DFT results

- SnGeSe2 (Pm): vdW-DF3-opt2 volume per atom 25.0 Å3/atom
- Be2GaPN4 (P2), spin polarisation off: r²SCAN volume per atom 8.7 Å3/atom
- VC (P4/mmm): r²SCAN volume per atom 9.1 Å3/atom [experiment: VC (Fm-3m): volume = 9.14 Å³/atom (diffraction)]
- Li3Ta8Ir8Al3Sn5 (R3m): r²SCAN volume per atom 17.4 Å3/atom
- LuNb3O6 (P6322): r²SCAN volume per atom 12.5 Å3/atom
- Zn6Ga10Ge9N26 (P3): r²SCAN volume per atom 11.5 Å3/atom
- Hf2SnV5S12 (P-1): r²SCAN volume per atom 20.4 Å3/atom
- Mg6SeS5 (C2/m): r²SCAN volume per atom 18.1 Å3/atom
- NbO(PO4) (P4/n): r2SCAN+rVV10 volume per atom 11.8 Å3/atom [experiment: volume = 11.97 Å³/atom (diffraction)]
- PbGe7O16 (C2), spin polarisation off: HSE volume per atom 16.3 Å3/atom
- PtTi5O12 (F222): r2SCAN+U volume per atom 11.6 Å3/atom
- TiB3O6 (C2/m): r²SCAN volume per atom 12.3 Å3/atom
- Lu2NiSn6 (Cmmm): r²SCAN volume per atom 23.3 Å3/atom [experiment: volume = 23.24 Å³/atom (diffraction)]
- K2Ba3O4 (R-3m): r²SCAN volume per atom 21.4 Å3/atom
- Ge2MoN4 (P21/m): r²SCAN volume per atom 13.0 Å3/atom
- TcSn15Ge31Si16O (P1): HSEsol volume per atom 23.6 Å3/atom
- WSi2 (Cccm): r²SCAN volume per atom 13.4 Å3/atom [experiment: WSi2 (I4/mmm): volume = 13.48 Å³/atom (diffraction)]
- BaAgP (P63/mmc): r2SCAN+rVV10 volume per atom 25.7 Å3/atom [experiment: volume = 25.76 Å³/atom (diffraction)]
- Fe11B3 (Fm-3m): r²SCAN volume per atom 10.7 Å3/atom
- YZr3N4 (P63mc): r²SCAN volume per atom 12.7 Å3/atom
- BiScO4 (I41/a): r²SCAN volume per atom 16.3 Å3/atom
- SrTe (P63/mmc): r2SCAN+rVV10 volume per atom 45.7 Å3/atom
- CsBiO3 (R-3): r²SCAN volume per atom 20.3 Å3/atom
- CsTa3Mo6Si18N36 (P-6m2): r²SCAN volume per atom 13.4 Å3/atom
- Ti3TaSiB7 (Cmcm): r²SCAN volume per atom 9.3 Å3/atom
- Mn9Pd10Ge8 (R3): r²SCAN volume per atom 15.1 Å3/atom
- Ba8O7(O2) (P4/mbm): r²SCAN volume per atom 20.7 Å3/atom
- MgBeSiC2 (P3m1): HSE06+D3 volume per atom 9.1 Å3/atom
- RbSb (P21/c): r2SCAN+rVV10 volume per atom 41.4 Å3/atom [experiment: volume = 41.24 Å³/atom (293 K, diffraction)]
- NbAsS2 (P-3m1): r²SCAN volume per atom 21.7 Å3/atom
- NiGa4 (I4/mmm): r²SCAN volume per atom 16.7 Å3/atom
- Au3Ti6N4 (P3m1): r²SCAN volume per atom 12.4 Å3/atom